Computed values

[PBE] Ru2VGe in Fm-3m: energy of formation = -0.34 eV/atom
[revPBE+D3] HgCl2 in Pnma: energy of formation = -0.73 eV/atom; vs measured: formation enthalpy = -224.3 kJ/mol (orthorhombic)
[MACE-MPA-0 (a learned potential that was trained on PBE), at its own relaxed structure and not DFT's] B1 BaO: energy of formation = -2.42 eV/atom; vs measured: formation enthalpy = -548 kJ/mol (quoted experimental value)
[vdW-DF-cx] Ti2Ag in No. 139: energy of formation = -0.07 eV/atom; vs measured: formation enthalpy = -6.901 kJ/mol, or -0.02384 eV/atom (powder, direct synthesis calorimetry)
[r²SCAN] W5B21 in P63/m: energy of formation = -0.23 eV/atom
[rVV10] ZnWO4 in No. 13: energy of formation = -2.12 eV/atom; vs measured: formation enthalpy = -294.6 kcal/mol (sanmartinite, 298 K)
[rVV10] AlB2-type VB2 in P6/mmm: energy of formation = -0.67 eV/atom; vs measured: formation enthalpy = -203.7 kJ/mol, or -0.7037 eV/atom (298 K, phase equilibria)
[PET-OMat (a learned potential that was trained on PBE), at its own relaxed structure and not DFT's] antifluorite Be2C: energy of formation = -0.26 eV/atom; vs measured: formation enthalpy = -117.15 kJ/mol (298.15 K)
[PET-OMat (a learned potential that was trained on PBE), at its own relaxed structure and not DFT's] LaB4 in No. 127: energy of formation = -0.57 eV/atom
[HSEsol] scheelite LiGdF4: energy of formation = -3.91 eV/atom
[revTPSS] rock-salt KI: energy of formation = -1.56 eV/atom; vs measured: formation enthalpy = -78.88 kcal/mol (298 K)
[HSEsol] Pb2MnO4 in P-421c: energy of formation = -1.41 eV/atom
[HSE06+D3] Ba2YInSe5 in Cmc21: energy of formation = -1.94 eV/atom
[r2SCAN+D4] EuCdGeS4 in No. 40: energy of formation = -1.16 eV/atom
[PBE0] Cu2CdSiS4 in No. 31: energy of formation = -0.67 eV/atom
[BEEF-vdW, with its ensemble's spread] magnesite (MgCO3): energy of formation = -2.06 eV/atom; vs measured: formation enthalpy = -266 kcal/mol (298 K)